DFT results

Q: What does r²SCAN give for Ta2WO3 (P4/mmm)?
A: The maximum local magnetic moment is 0.31 μB, the μ0M is 0.00 T, the modulus of the electron spin polarization P(EF) is 0.00 % and the energy of the lowest non-ferromagnetic order relative to the ferromagnetic state is -9.9 meV per magnetic atom.

Q: What does r²SCAN give for Be2SiS2Br4 (Ibam)?
A: The volume per atom is 28.0 Å^3/atom.

Task: estimate the r2SCAN+rVV10 result for Cs2Cd3Te4 (Ibam).
Answer: elastic shear modulus 10 GPa and Young modulus 26 GPa

Q: What does r2SCAN+rVV10 give for V2P4S13 (P-1)?
A: The elastic shear modulus is 10 GPa and the Young modulus is 25 GPa.

Q: What does HSEsol give for Ta3VSb12O32 (P1)?
A: The volume per atom is 12.8 Å^3/atom.

Task: estimate the r2SCAN+rVV10 result for ThSb3N (P4/nmm).
Answer: D_calc 7.98 g/cc, ΔE vs. competing phases 71 meV/atom, atomization energy per atom 4.73 eV per atom and electronic density of states at the Fermi level N(EF) 0.29 per eV per atom

Q: What does r2SCAN, from the Fermi surface give for TaNi5 (F-43m)?
A: The average Drude plasma frequency is 3.38 eV.

Q: What does r²SCAN give for Ni14GaSb (P4/mmm)?
A: The D_calc is 9.39 g/cc, the ΔE vs. competing phases is 44 meV/atom, the atomization energy per atom is 4.44 eV per atom and the electronic density of states at the Fermi level N(EF) is 1.09 per eV per atom.

Q: What does a hybrid's calculation of manganese's light (HSE06 ΔSCF on r2SCAN+U's structure, scaled to measurement) give for Ag2CdSiS4 (Pmn21)?
A: The photon energy of Mn(II) emission is 2.14 eV.

Q: What does r²SCAN give for Y7Th2C3N3F6 (P3m1)?
A: The degree of flatness of the equilibrium particle shape is 3.46, the area-weighted mean surface energy from the Wulff construction is 0.65 J/m², the 5 nm particle formation energy is -2.312 eV per atom and the degree of sphericity of the equilibrium crystal habit is 0.68.

Q: What does r²SCAN give for Ca5Y4Ge10 (Cmmm)?
A: The elastic shear modulus is 42 GPa and the Young modulus is 103 GPa.

Q: What does r²SCAN give for Hf2TiNb4C5 (P3m1)?
A: The D_calc is 8.97 g/cc, the ΔE vs. competing phases is 11 meV/atom, the atomization energy per atom is 7.58 eV per atom and the electronic density of states at the Fermi level N(EF) is 0.22 per eV per atom.

Task: estimate the r²SCAN result for Ir5B2P (I4/mcm).
Answer: D_calc 16.58 g/cc, ΔE vs. competing phases 320 meV/atom, atomization energy per atom 6.43 eV per atom and electronic density of states at the Fermi level N(EF) 0.56 per eV per atom

Q: What does r2SCAN+rVV10 give for InGa2AlTe4 (P3m1)?
A: The elastic shear modulus is 16 GPa and the Young modulus is 39 GPa.

Task: estimate the r2SCAN+rVV10 result for AlGeTe (P3m1).
Answer: heat of formation -0.33 eV per atom

Q: What does r²SCAN give for Ti2AlSi3 (Amm2)?
A: The D_calc is 3.94 g/cc, the ΔE vs. competing phases is 7 meV/atom, the atomization energy per atom is 5.04 eV per atom and the electronic density of states at the Fermi level N(EF) is 0.33 per eV per atom.